rhombohedral CoRu in R-3m, no. 166
functional: TPSS
remark: not the ground state
D(E) averaged from about 0.2 eV below to about 0.2 eV above E<sub>F</sub>: 1.291 states/eV per atom
mean Fermi speed: 4.306 10⁵ m/s
spin polarization around the Fermi energy: -15.67 %
maximum local spin moment: 1.014 μB

cubic CGaSc<sub>3</sub> in Pm-3m, no. 221
functional: WC
remark: doubtful
D(E) averaged from about 0.2 eV below to about 0.2 eV above E<sub>F</sub>: 0.171 states/eV per atom

RuCoSi2 in P21
functional: DFT (PBEsol)
D(E) averaged from about 0.2 eV below to about 0.2 eV above E<sub>F</sub>: 0.598 states/eV per atom
spin polarization around the Fermi energy: -12.54 %
maximum local spin moment: 0.555 μB

monoclinic GeNi<sub>3</sub>PtSi<sub>3</sub> in Pm, no. 6
functional: DFT (PBEsol)
D(E) averaged from about 0.2 eV below to about 0.2 eV above E<sub>F</sub>: 0.303 states/eV per atom

trigonal In<sub>2</sub>NSb in P3m1, no. 156, lattice parameters set to In<sub>2</sub>NAs values
functional: DFT (PBE)
D(E) averaged from about 0.2 eV below to about 0.2 eV above E<sub>F</sub>: 0.299 states/eV per atom

tetragonal Pt<sub>2</sub>Ru<sub>3</sub> in I4/mmm, no. 139, biaxially strained by +1.6% in the (001) plane
functional: DFT (PBE)
D(E) averaged from about 0.2 eV below to about 0.2 eV above E<sub>F</sub>: 1.204 states/eV per atom
energy relative to the unstrained structure: 10.01 meV per atom
mean in-plane stress σ<sub>∥</sub> (positive = tensile): 6.740 GPa

La2ScTiO6 in Fm-3m
functional: revPBE
D(E) averaged from about 0.2 eV below to about 0.2 eV above E<sub>F</sub>: 0.469 states/eV per atom

hexagonal C<sub>2</sub>Hf<sub>3</sub> in P6<sub>3</sub>/mmc, no. 194
functional: DFT (r2SCAN)
D(E) averaged from about 0.2 eV below to about 0.2 eV above E<sub>F</sub>: 0.238 states/eV per atom

monoclinic CSi in Cm, no. 8
functional: DFT (PBE)
D(E) averaged from about 0.2 eV below to about 0.2 eV above E<sub>F</sub>: 0.155 states/eV per atom

hexagonal GaSe in P6<sub>3</sub>/mmc, no. 194
functional: PBE+D4
D(E) averaged from about 0.2 eV below to about 0.2 eV above E<sub>F</sub>: 0.279 states/eV per atom
mean Fermi speed: 8.777 10⁵ m/s
relative energy vs. the R3m polymorph: 162.0 meV per atom

trigonal Hf<sub>2</sub>Se<sub>6</sub>Zr in P-3m1, no. 164
functional: DFT (PBEsol)
remark: doubtful
D(E) averaged from about 0.2 eV below to about 0.2 eV above E<sub>F</sub>: 0.317 states/eV per atom

orthorhombic B<sub>2</sub>CoFe in Pmn2<sub>1</sub>, no. 31
functional: DFT (PBE)
D(E) averaged from about 0.2 eV below to about 0.2 eV above E<sub>F</sub>: 0.556 states/eV per atom
spin polarization around the Fermi energy: -66.60 %
maximum local spin moment: 1.601 μB

cubic IrMoSi in F-43m, no. 216, lattice parameters set to MoCoSi values
functional: DFT (PBE)
D(E) averaged from about 0.2 eV below to about 0.2 eV above E<sub>F</sub>: 0.595 states/eV per atom
mean Fermi speed: 4.721 10⁵ m/s

monoclinic InPtRuSb in Cm, no. 8, (001) biaxial strain, ε<sub>∥</sub> = +2.4%, ε<sub>⊥</sub> = 0
functional: DFT (PBE)
D(E) averaged from about 0.2 eV below to about 0.2 eV above E<sub>F</sub>: 0.514 states/eV per atom
energy relative to the unstrained structure: 18.82 meV per atom
mean in-plane stress σ<sub>∥</sub> (positive = tensile): 5.945 GPa

B2 AuMg in Pm-3m, no. 221, at p = 4 GPa
functional: DFT (PBEsol)
D(E) averaged from about 0.2 eV below to about 0.2 eV above E<sub>F</sub>: 0.262 states/eV per atom
mean Fermi speed: 13.12 10⁵ m/s
T<sub>m</sub>: 1662 K
experiment: AuMg (Pm-3m) at ambient pressure: melting point 1423 K

Pb₂HfNbO₆ in P4/mmm, under uniaxial strain of -1% in the [100] direction
functional: DFT (PBE)
D(E) averaged from about 0.2 eV below to about 0.2 eV above E<sub>F</sub>: 0.381 states/eV per atom
energy relative to the unstrained structure: 1.155 meV per atom
uniaxial normal stress (compression negative): -2.921 GPa

orthorhombic Ge<sub>5</sub>SiW<sub>4</sub> in Imm2, no. 44
functional: DFT (LDA)
remark: doubtful
D(E) averaged from about 0.2 eV below to about 0.2 eV above E<sub>F</sub>: 0.636 states/eV per atom

rhombohedral Ge<sub>5</sub>Si<sub>2</sub>Sn<sub>3</sub> in R3m, no. 160
functional: revPBE+D3(BJ)
D(E) averaged from about 0.2 eV below to about 0.2 eV above E<sub>F</sub>: 0.060 states/eV per atom

orthorhombic AsNbPTa in Imm2, no. 44
functional: WC
D(E) averaged from about 0.2 eV below to about 0.2 eV above E<sub>F</sub>: 0.152 states/eV per atom
mean Fermi speed: 3.360 10⁵ m/s

tetragonal Hf<sub>2</sub>Si in I4/mcm, no. 140
functional: DFT (PBEsol)
D(E) averaged from about 0.2 eV below to about 0.2 eV above E<sub>F</sub>: 0.418 states/eV per atom

cubic AgCu<sub>2</sub>In in F-43m, no. 216
functional: revPBE
D(E) averaged from about 0.2 eV below to about 0.2 eV above E<sub>F</sub>: 0.266 states/eV per atom
mean Fermi speed: 12.86 10⁵ m/s

TaN in P63/mmc
functional: DFT (PBE)
D(E) averaged from about 0.2 eV below to about 0.2 eV above E<sub>F</sub>: 0.169 states/eV per atom
isotropic shear modulus μ (Hill approximation): 215.3 GPa
Hill-averaged Young's modulus: 532.6 GPa
c<sub>11</sub>: 639.0 GPa
c<sub>12</sub>: 222.1 GPa
c<sub>13</sub>: 170.5 GPa
experiment: TaN (hexagonal): Young's modulus 590 GPa

Ni in I4/mmm
functional: AM05
D(E) averaged from about 0.2 eV below to about 0.2 eV above E<sub>F</sub>: 1.450 states/eV per atom
mean Fermi speed: 3.105 10⁵ m/s
spin polarization around the Fermi energy: -70.93 %
maximum local spin moment: 0.637 μB
experiment: Ni (Fm-3m): ordered moment 0.62 μB (for Ni, neutron scattering)

MoWN2 in P-6m2
functional: DFT (PBE)
D(E) averaged from about 0.2 eV below to about 0.2 eV above E<sub>F</sub>: 0.535 states/eV per atom
mean Fermi speed: 6.372 10⁵ m/s